First-principles data

formula; symmetry; case; functional; remark; result; measured
GaInAlN₃; C2/m; -; PBEsol; without LO-TO splitting; maximum zone-center phonon frequency (no LO-TO splitting) 664 cm⁻¹; -
ordered MoSi₀.₅Ge₁.₅; Amm2; -; PET-OMat-S (machine-learned potential); -; atomic volume 15 Å3/atom; -
CoNiAl₂; P4/mmm; -1.2% biaxial strain in the (100) plane; LDA; -; "density of states N(E) averaged over approximately E_F ± 0.2 eV 0.595 states/eV per atom; average Fermi velocity 3.719 10⁵ m/s; strain-induced change in total energy 2.191 meV/atom; mean biaxial stress (tension positive) -2.332 GPa"; -
L12 Ni₃Pt; -; -; TPSS; -; "density of states N(E) averaged over approximately E_F ± 0.2 eV 1.464 states/eV per atom; spin polarisation near the Fermi level -69.90 %; largest local spin magnetic moment μ_spin 0.739 Bohr magnetons"; -
Sb₂SeTe₂; -; two-dimensional (2D) nanosheet, +2% biaxial strain in its plane; PBE; -; lowest optical-branch frequency at the BZ center (negative for an imaginary mode) 43.09 cm⁻¹; -
ordered Zr₀.₅Ti₀.₅Ge; Amm2; +1% biaxial strain in the (001) plane; PET-MAD-S 1.6 (machine-learned potential); -; atomic volume 18 Å3/atom; -
Cu₈O₃S; P-42m; -; PBE; doubtful: it includes the strain energy of another functional's geometry; formation energy per atom -0.3 eV/atom; -
GaAl₂N₃; Cmc2₁; +4.5% shear strain between [010] and [100]; PBEsol; -; calculated minimum vertical band gap 3.291 eV; GaAl2N3 (alloy, P63mc): band gap 4.87 eV (film, optical transmittance and reflectance)
AlB₃N₃P; P3m1; at 1.5 GPa; r2SCAN; -; density of states N(E) averaged over approximately E_F ± 0.2 eV 0.083 states/eV per atom; -
ordered CdS₀.₅Se₀.₂₅Te₀.₂₅; P3m1; -; PET-OMat-S (machine-learned potential); without LO-TO splitting; maximum zone-center phonon frequency (no LO-TO splitting) 270 cm⁻¹; -
Ba₃ZrTi₂O₉; P4mm; at 15 GPa; PBEsol; doubtful; hole effective mass (harmonic mean over directions) 1.161 m_0; -
VZrS₂Te₂; P-6m2; on the lattice of WZrS2Te2; LDA; -; "density of states N(E) averaged over approximately E_F ± 0.2 eV 0.932 states/eV per atom; largest local spin magnetic moment μ_spin 0.000 Bohr magnetons"; -
w-BN; P63mc; +2% biaxial strain in the (10-10) plane, other dimensions held; PBEsol; without LO-TO splitting; maximum zone-center phonon frequency (no LO-TO splitting) 1089 cm⁻¹; unstrained BN (hexagonal, P63/mmc): highest zone-centre phonon 1370 cm⁻¹ (Lorentz oscillator parameters from literature infrared data)
GaAlO₃; Cm; +1.6% biaxial strain in the (001) plane; PBE; -; "strain-induced change in total energy 5.350 meV/atom; mean biaxial stress (tension positive) 5.457 GPa"; -
CuPtCrF₆; P-31c; -; PBE+U; -; largest local spin magnetic moment μ_spin 3.010 Bohr magnetons; -
In₃Ga₂N₂As₃; R3m; -; PBE; -; formation energy per atom 0.1 eV/atom; -
B20 CoSi; P2₁3; on the lattice of CoGe; PBEsol; -; "mean distance to the closest neighbouring atom 2.349 Å; mean distance between the silicon site and the 13 closest atoms 2.627 Å"; -
AlTaO4; Pbcn; -; HSE06@PBE; -; calculated electronic band gap 5.3 eV; -
Sr₃Zr₂O₇; I4/mmm; -; PBE; -; formation energy per atom -3.2 eV/atom; -
VTaNbC₃; P-3m1; P-3m1 order with 33% unlike pairs; WC; -; density of states N(E) averaged over approximately E_F ± 0.4 eV 0.418 states/eV per atom; -
Ti₂Ta₂Ru₅Ni; P4mm; on the lattice of Ti2Ta2Co5Ni; r2SCAN; -; density of states N(E) averaged over approximately E_F ± 0.2 eV 0.641 states/eV per atom; -
ordered Hg₀.₂Zn₀.₈S₀.₆Se₀.₄; Cm; -; WC; doubtful: the gap is so narrow that the bands may be inverted; electron band mass 0.07 m_0; -
LuSe; P63/mmc; -; BLYP; doubtful: it includes the strain energy of another functional's geometry; total energy with respect to the NaCl-type structure 17.45 meV/atom; -
ordered PbZr₀.₅Ti₀.₅O₃; Pmm2; -1.5% uniaxial strain along [100]; PBEsol; doubtful; hole effective mass (harmonic mean over directions) 0.513 m_0; -
SmAsO₄; I4₁/a; -; MACE-MPA-0 (machine-learned potential); -; formation energy per atom -2.5 eV/atom; -
MgZrS₃; P1; -; AM05; -; atomic volume 22 Å3/atom; -
Sc₃GaN; Pm-3m; -; PBE; -; electronic DOS g(E_F) 0.454 states/eV per atom; -
ordered Zr₀.₂₅Ti₀.₇₅Si; Pm; +1.2% biaxial strain in the (100) plane; PET-MAD-S 1.6 (machine-learned potential); -; "strain-induced change in total energy 4.054 meV/atom; mean biaxial stress (tension positive) 3.391 GPa"; -
ZrSi₃C₂Ge₂; P3m1; -; vdW-DF-cx; -; density of states N(E) averaged over approximately E_F ± 0.4 eV 0.278 states/eV per atom; -
YSc₂InN₄; I-4m2; -; WC; -; hole effective mass (harmonic mean over directions) 0.396 m_0; -
MnIrCoNi₅; Pmmm; -; r2SCAN; -; "density of states N(E) averaged over approximately E_F ± 0.2 eV 0.648 states/eV per atom; spin polarisation near the Fermi level -45.03 %; largest local spin magnetic moment μ_spin 3.661 Bohr magnetons"; -
ordered ZnSe₀.₄Te₀.₆; I-4m2; -; PBEsol; -; "a-axis lattice constant 4.181 Å; lattice parameter c 29.37 Å; theoretical density 5.613 g/cm3; mean distance to the closest neighbouring atom 2.532 Å"; -